Relaxed structures from a DFT study of H on Se's site in Sb2Se3 (Pnma)

They can include metastable forms and reference structures, such as a clean host or a free molecule. Learned potentials proposed many of the starting structures, and made any amorphous part.

A periodic cell (HSb24Se35, charge +1), relaxed in r2SCAN+rVV10:
60
Lattice="0 0 -11.609 0 -11.9659 0 -12.0115 0 0" pbc="T T T"
Sb -4.263 -1.002 -11.307
Sb -4.22 -8.993 -11.183
Sb -4.195 -4.915 -11.1
Se -10.433 -8.99 -10.985
Se -10.456 -5.044 -10.978
Se -10.441 -1.042 -10.973
Se -6.66 -5.052 -10.223
Se -6.607 -1.003 -10.155
Se -6.616 -8.955 -10.14
Sb -11.576 -11 -9.623
Sb -11.669 -7.017 -9.643
Sb -11.659 -3.017 -9.643
Se -3.437 -10.97 -9.408
Se -3.465 -2.995 -9.374
Se -3.448 -6.979 -9.332
Se -9.435 -10.971 -7.999
Sb -5.64 -10.937 -8.006
Se -9.52 -6.992 -8.02
Se -9.522 -3.002 -8.044
Sb -5.625 -6.999 -7.793
Sb -5.676 -2.98 -7.811
Se -0.641 -8.975 -7.267
Se -0.676 -4.975 -7.281
Se -0.654 -0.981 -7.305
Se -4.56 -0.977 -6.487
Se -4.56 -9.033 -6.441
Se -4.481 -4.941 -6.435
Sb -10.282 -8.96 -6.222
Sb -10.31 -4.994 -6.235
Sb -10.303 -1.022 -6.248
Sb -1.772 -6.947 -5.375
Sb -1.783 -10.939 -5.337
Se -7.591 -3.034 -5.254
Sb -1.779 -2.97 -5.346
H -7.462 -11.882 -5.067
Se -7.485 -6.95 -5.124
Se -11.42 -10.971 -4.275
Se -11.406 -6.975 -4.315
Se -11.408 -2.981 -4.3
Sb -6.473 -0.972 -4.054
Sb -6.326 -4.919 -3.891
Se -2.539 -8.952 -3.541
Sb -6.312 -8.758 -3.547
Se -2.518 -4.969 -3.547
Se -2.544 -0.981 -3.53
Se -8.586 -9.041 -2.31
Se -8.527 -4.95 -2.278
Se -8.551 -0.979 -2.299
Sb -0.366 -8.933 -1.976
Sb -0.35 -4.954 -1.979
Sb -0.349 -0.955 -2.023
Se -5.399 -7.04 -1.666
Se -5.336 -10.957 -1.488
Se -5.32 -2.996 -1.479
Se -1.505 -10.925 -0.604
Se -1.545 -6.934 -0.613
Se -1.517 -2.958 -0.62
Sb -7.749 -11.002 -0.476
Sb -7.782 -6.906 -0.465
Sb -7.735 -2.966 -0.506
